DFT results

Li3VO4 (trilithium vanadate) in P63mc, no. 186 by r2SCAN with spin-orbit coupling => energy gap from the r2SCAN meta-GGA with spin-orbit interaction 4.48 eV [measured: Li3VO4 (Pmn21): optical gap = 3.87 eV (single crystal, UV-visible transmission edge)]